InGaAl4N6 (indium gallium aluminum nitride) (P3m1, no. 156), at p = 10 GPa
functional: PBEsol
electron band mass: 0.35 m₀

NiV2S4 (nickel vanadium sulfide) (C2/m, no. 12)
functional: PBE
a: 12.20 angstrom
b lattice parameter: 3.228 angstrom
c-axis length: 5.853 angstrom
density ρ: 4.627 g/cm3
average nearest-neighbor distance ⟨d_NN⟩: 2.331 angstrom
cell angle beta (conventional cell): 115.9 deg

CdZnS2 (cadmium zinc sulfide) (P3m1, no. 156), -3.6% [1-100] uniaxial strain
functional: LDA
calculated band gap: 1.09 eV

Y2Sc3N5 (C2/m)
functional: PBEsol
formation enthalpy: -1.95 eV per atom

Hf5CN4 (R-3m, no. 166)
functional: LDA
a: 3.179 angstrom
c-axis length: 38.78 angstrom
density ρ: 14.10 g/cm3
average nearest-neighbor distance ⟨d_NN⟩: 2.236 angstrom
shortest center-to-vertex distance in the C coordination polyhedron: 2.243 angstrom
first-shell C bond distance (max.): 2.243 angstrom

La2CdGe (Amm2), on the lattice of La2CdSi
functional: PBE
average nearest-neighbor distance ⟨d_NN⟩: 3.001 angstrom
mean Ge-site bond distance (CN = 2): 2.805 angstrom

WVS4 (P-6m2)
functional: PBEsol
magnetization M: 0.11 μB/atom

NaAlSi (sodium aluminum silicide) (P4/nmm, no. 129)
functional: vdW-DF-cx
lowest optical-branch frequency at the BZ center (negative for an imaginary mode): 111.8 1/cm

NiPd3Ge2Si2 (Pm, no. 6), uniaxial strain ∥ [100]: +1.5%, transverse dimensions constant
functional: PBE
average nearest-neighbor distance ⟨d_NN⟩: 2.435 angstrom
shortest center-to-vertex distance in the Ni coordination polyhedron: 2.409 angstrom
first-shell Ni bond distance (max.): 2.509 angstrom

Na3CuI4 (sodium copper iodide) (P-43m, no. 215)
functional: MACE-MPA-0 (machine-learned potential)
formation enthalpy: -1.06 eV per atom

D022 TiAl3 (I4/mmm), -0.8% uniaxial strain along [110]
functional: WC
density of electronic states g(E) within roughly 0.2 eV on either side of the Fermi level: 0.435 states/eV per atom
avg. Fermi velocity v_F: 4.626 10⁵ m/s

HfZr2VS8 (hafnium zirconium vanadium sulfide) (Amm2, no. 38)
functional: r2SCAN+rVV10
magnetization M: 0.08 μB/atom

CuPt-ordered AlGaAs2 (R3m, no. 160), +0.75% [0001] uniaxial strain
functional: PET-OMat-S+D3(BJ) (machine-learned potential)
lowest optical-branch frequency at the BZ center (negative for an imaginary mode): 61.28 1/cm

RbLaS2 (rubidium lanthanum sulfide) (R-3m, no. 166), (0001) plane strained biaxially by +1%
functional: WC
calculated band gap: 2.56 eV
expt.: RbLaS2 (R-3m): band gap = 3.84 eV (doped, band edge in photoluminescence excitation)

Ta-Nb-Ni compound TaNbNi6 (Pmm2, no. 25), (100) plane strained biaxially by +0.75%
functional: PBE
calculated band gap: 0.00 eV

GeSi3O8 (P321, no. 150)
functional: rigid-ion Morse (force field)
average volume per atom: 17.6 Å3/atom

VMn3O8 (vanadium manganese oxide) (Pmmm, no. 47), (010) plane strained biaxially by +0.5%
functional: MACE-MPA-0 (machine-learned potential)
strain-induced change in total energy: 0.483 meV atom⁻¹
mean in-plane stress σ_∥ (positive = tensile): 1.523 GPa

Eu-Au-Sn compound EuAuSn2 (Cmcm, no. 63)
functional: PBE+U
average volume per atom: 27.3 Å3/atom

gamma-lithium aluminum oxide, +1% (001) biaxial strain, out-of-plane dimension fixed
functional: PBEsol
electron band mass: 0.47 m₀

Pd-Sn compound PdSn (Pnma, no. 62), (010) plane strained biaxially by +1%
functional: RPBE
density of electronic states g(E) within roughly 0.2 eV on either side of the Fermi level: 0.277 states/eV per atom
strain-induced change in total energy: 0.617 meV atom⁻¹
mean in-plane stress σ_∥ (positive = tensile): 0.336 GPa

Sb4S3SeTe2, 2D form, uniaxial strain of +4% parallel to the shortest primitive vector, no Poisson relaxation
functional: PBEsol
remark: doubtful
electron affinity (EA): 4.90 eV

InGaS2 (indium gallium sulfide) (R3m, no. 160)
functional: PBE+D3(BJ)
density ρ: 4.362 g/cm3
average nearest-neighbor distance ⟨d_NN⟩: 2.445 angstrom
a: 3.728 angstrom
c-axis length: 23.59 angstrom
mean S-site bond distance (CN = 3): 2.445 angstrom

In2AlAs3 (indium aluminum arsenide) (Imm2, no. 44), in the In2GaAs3 lattice
functional: PET-OMat-S (machine-learned potential)
remark: without LO-TO splitting
ω_max(Γ): 324 1/cm

SnMgSeTe (P-6m2, no. 187)
functional: HSEsol
calculated band gap: 0.00 eV

cubic CsPbF3 (Pm-3m), -1% uniaxial strain along [111]
functional: PBE+D3(BJ)
strain-induced change in total energy: 0.228 meV atom⁻¹
σ (uniaxial, tension positive): -0.307 GPa

rhombohedral LN (R3c, no. 161), -1% [11-20] uniaxial strain
functional: PBEsol
average strain perpendicular to the loading direction: 0.236 %

HZO (HfZrO4) (P-4m2, no. 115)
functional: mBJ+SOC
calculated band gap: 5.30 eV

Li4AgF5 (lithium silver fluoride) (R-3m, no. 166)
functional: PET-MAD-S 1.6 (machine-learned potential)
remark: without LO-TO splitting
ω_max(Γ): 610 1/cm

B1 titanium monocarbide
functional: AM05
remark: without LO-TO splitting
ω_max(Γ): 545 1/cm

Na2GaAlO4 (sodium gallium aluminum oxide) (P-3m1, no. 164)
functional: PBEsol
formation enthalpy: -1.96 eV per atom

orthorhombic germanium monoselenide
functional: GW (G0W0 from PBE)
calculated smallest valence-to-conduction band gap at the same k-point: 1.196 eV
expt.: smallest direct gap = 1.15 eV (single crystal, room-temperature absorption)

Lu2Si2O7 (C2/m)
functional: PBE
directional harmonic mean hole mass ⟨1/m_h*⟩⁻¹: 2.721 m₀